wurtzite CdS [P63mc], +1% biaxial strain in the (0001) plane; CHGNet 0.3.0+D3(BJ) (machine-learned potential) (remark: without LO-TO splitting); highest zone-center phonon: 259 cm⁻¹; vs experiment: CdS (F-43m): highest zone-centre phonon 246 cm⁻¹ (film, 4.1 nm, 100 K, in situ resonant Raman)